DFT results

According to DFT-LDA, InGaS3 [R32, no. 155] has a volume per atom of 19.5 Å³/atom.
In experiments on FeAlF5 (Immm), the volume is 11.71 Å³/atom (diffraction). According to SevenNet-0 (machine-learned potential), FeAlF5 [Immm, no. 71] has a volume per atom of 12.3 Å³/atom.
According to DFT-LDA, LiZr2Sb3 [P-4m2, no. 115] has a volume per atom of 21.9 Å³/atom.
At the SevenNet-0 (machine-learned potential) level, ZrSnGeSiO8 [Pm] shows a volume per atom of 10.8 Å³/atom.